Benchmark for CaAl4O7 (C2/c)

Formation energy: calculated: HSE06+D3 -3.203 eV/atom; r2SCAN+D3 -3.337 eV/atom; PET-MAD (a learned potential that was trained on r2SCAN), at its own relaxed structure and not DFT's -3.316 eV/atom; BLYP -3.306 eV/atom; r2SCAN meta-GGA -3.316 eV/atom; rev-vdW-DF2 -3.219 eV/atom; revTPSS -3.067 eV/atom; DFT-LDA -3.427 eV/atom; vdW-DF-cx -3.144 eV/atom; DFT (PBE) -3.034 eV/atom; PBE0 -3.188 eV/atom; HSE06 hybrid DFT -3.171 eV/atom; r2SCAN+D4 -3.345 eV/atom; DFT (PBEsol) -3.079 eV/atom | experiment: -4023 kJ/mol, or -3.475 eV/atom (formation enthalpy, monoclinic); -4025.8 kJ/mol, or -3.4771 eV/atom (formation enthalpy, 298 K)
Bulk modulus: calculated: r2SCAN meta-GGA 123 GPa; r2SCAN+rVV10 125 GPa | experiment: 123 GPa (single crystal, high-pressure synchrotron single-crystal X-ray diffraction)